We ran r2SCAN+rVV10 on Be2SnGeP4 [P2221] and found that its shear modulus is 62 GPa and its Young's modulus is 149 GPa.

When N<sub>3</sub>Ti<sub>2</sub>V [Immm] is calculated with DFT-r2SCAN, the shear modulus is 187 GPa and the Young's modulus is 459 GPa.

When Co2Ni13 [P-1] is calculated with DFT-r2SCAN, the shear modulus is 108 GPa and the Young's modulus is 279 GPa.

When Na<sub>2</sub>Ba<sub>4</sub>C<sub>12</sub>H<sub>7</sub> [P-3m1] is calculated with r2SCAN+rVV10, the shear modulus is 56 GPa and the Young's modulus is 137 GPa.

We ran DFT-PBEsol on FeSi [Pm-3m] and found that its shear modulus is 126 GPa and its Young's modulus is 326 GPa. Experimentally, FeSi (P213) has a shear modulus of 116.5 GPa (ultrasonic interferometry with synchrotron X-rays) and a Young's modulus of 310 GPa.

When Cu<sub>2</sub>Mn<sub>3</sub>NiO<sub>8</sub> [P4<sub>3</sub>32] is calculated with r2SCAN+U, the shear modulus is 63 GPa and the Young's modulus is 169 GPa.

We ran r2SCAN+rVV10 on InLiSiTe<sub>4</sub> [P222<sub>1</sub>] and found that its shear modulus is 11 GPa and its Young's modulus is 30 GPa.

We ran DFT-r2SCAN on Ta3NbMn4Co8Sb8 [R3m] and found that its shear modulus is 68 GPa and its Young's modulus is 176 GPa.